DFT results

## Ni6GeAl (P4/mmm)
DFT-PBE results
magnetic moment per atom: 0.11 μB per atom

## InTe, 2D sheet
DFT-PBE results
CBM depth below vacuum: 3.87 eV

## P, tin on a lattice site in a sheet, 1 out of 32
WC results
remark: doubtful
workfunction: 5.70 eV

## Cs2SiCl3F3 (Fmm2)
r²SCAN+rVV10 results
remark: doubtful: it includes the strain energy of another functional's geometry
formation energy from the elements: -2.64 eV per atom

## Hf3CoNiSi3 (Cmc2_1)
optB88-vdW results
density of states within about 0.4 eV of the Fermi energy: 0.613 states/eV per atom

## Ni3Al4 (C2/m)
MACE-MPA-0 (machine-learned potential) results
bulk elastic modulus: 151 GPa

## ordered Sn0.5Si0.5O2 (Cmmm), (010) facet, 12.9 Å thick film
SevenNet-l3i5 (machine-learned potential) results
surface energy per unit area: 1.13 J/m^2

## ordered Cs0.5K1.5PO3F (Pmn2_1)
SevenNet-0 (machine-learned potential) results
remark: doubtful: the cell and its end members may not have kept one structure
mixing energy relative to K2PO3F and Cs2PO3F in the Pnma structure: 16.77 meV atom⁻¹

## TiGeSi (F222), (110) facet, 8.4 Å thick film
DFT-PBEsol results
workfunction: 4.07 eV

## ordered Si0.5Ge0.5 (Pmma), (100) facet, H-terminated 4.0 Å slab
HSE06@PBE results
IP: 5.43 eV

## YTaO4 (P21), (100) surface, 15.5 Å film
RPBE results
IP: 6.40 eV

## Li2BiNbO6 (R-3)
MACE-MPA-0 (machine-learned potential) results
atomic volume: 11.9 Å3/atom

## Lu2Zn17 (R-3m), aluminum substituting for zinc (10-fold site), 1 out of 34
DFT-PBEsol results
lattice constant a: 8.751 Å
unit-cell parameter c: 12.88 Å
⟨d_NN⟩ (dopant site, 10-fold coordination): 2.592 Å
per-atom volume change ΔV/V_0: 0.350 %

## beta-Si3N4, (0001) facet, 5.8 Å thick film
DFT-PBE results
computed bandgap: 2.32 eV
measured: bulk Si3N4 (Fd-3m): band gap 5.05 eV

## ceria (CeO2), (111) facet, 6.3 Å thick film
revPBE+D3(BJ) results
IP: 6.19 eV
measured: CeO2 (Fm-3m): ionisation energy 7.7 eV (film, (111) face, photoelectron spectroscopy)

## HgZnTe2 (P3m1)
DFT-PBEsol results
lattice constant a: 4.435 Å
unit-cell parameter c: 7.327 Å